Calculated properties

* Ti2MoPt (Fm-3m, cubic): PET-OMAD-S (machine-learned potential) (remark: without LO-TO splitting) highest-frequency Γ mode without LO–TO splitting 250 cm⁻¹
* SnGe3O8 (Immm, orthorhombic): r2SCAN maximum zone-centre vibrational frequency of the computational cell 855.2 cm⁻¹, mixing enthalpy with respect to P42/mnm GeO2 and P42/mnm SnO2 42.49 meV/atom
* InGa5As6 (P31m, trigonal), +1.5% axial strain in the [11-20] direction: GFN1-xTB (tight binding) volume per atom 24.3 Å³/atom
* cristobalite-type PNO (I212121, orthorhombic), +1.6% axial strain in the [100] direction: r2SCAN εs 6.0
* NbAsP (C2/m, monoclinic): LDA volume per atom 16.5 Å³/atom
* Sn3O4 (P21/c, monoclinic), +1% axial strain in the [001] direction: HSE06 theoretical energy gap 2.47 eV; vs measured: Sn3O4 (P21/c): band gap 2.61 eV (nanostructure, diffuse reflectance)
* AuGa2 (C2/c), on the lattice of AuSn2: HSE06 electronic density of states near the Fermi level (within about 0.2 eV) 0.350 states/eV per atom
* PtAu (Pmma, orthorhombic): PBEsol transverse elastic wave velocity in the polycrystal 1.461 km/s, θD^el 195.6 K
* Mg5S4Te (R3m): MACE-MPA-0 (machine-learned potential) volume per atom 25.3 Å³/atom
* Cs2RbAgF4 (Immm): PBEsol mean clamped-ion dielectric constant 2.626, long-wavelength index of refraction (isotropic average) 1.621
* In4AuCu (I422, tetragonal): HSE06 lowest zone-centre optic mode frequency (negative when imaginary) 58.12 cm⁻¹
* In2BiSbS6 (Pmn21, orthorhombic), biaxially strained by +0.75% in the (100) plane: r2SCAN theoretical minimum direct band gap 1.945 eV
* MgO (Fm-3m), -2% uniaxial strain along [001]: r2SCAN volume per atom 9.1 Å³/atom; vs measured: unstrained MgO (Fm-3m): volume 9.33 Å³/atom (298 K, diffraction)
* AgCuAl (I4mm, tetragonal): PBEsol incompressibility 130 GPa
* Mg3GaN (Pm-3m, cubic): PBEsol lowest zone-centre optic mode frequency (negative when imaginary) 157.4 cm⁻¹, electron-phonon mass enhancement parameter λ 0.335, electron MFP at room temperature 11.73 nm
* HfZr2Cu (P4/mmm): PET-OMat-S (machine-learned potential) formation enthalpy -0.11 eV per atom